Computed values

compound; space group; case; theory; calculated min. direct gap [eV]; lab value
BiInSe3; Pnma; -; HSE06; 2.111; -
CuP2BiSe6; R-3; sheet, 2 layers; LDA; 1.340; bulk CuP2BiSe6 (P-31c): band gap 1.2 eV (powder, 295 K, diffuse reflectance)
InSbO3; No. 148; two-dimensional crystal, 1-layer slab; r²SCAN; 3.991; -
ZnGaAsS; No. 160; (11-20) surface, 9.8 Å thick; r²SCAN; 1.984; -